Calculated properties

Zn2CdHgS3Se (Amm2) by HSE06 (remark: without LO-TO splitting) → highest zone-center phonon frequency 302 cm⁻¹
PdCa2Se (R-3m) by mTASK → mean electron effective mass 0.17 electron masses
BeCa3N2O (P4/mmm) by TPSS → hole mass (harmonic mean over directions) 0.726 m_e
Zn2GeO4 (I-42d) by PET-OMat-S (machine-learned potential) → volume 13 Å³ per atom [experiment: Zn2GeO4 (R-3): volume = 13.41 Å³/atom (diffraction)]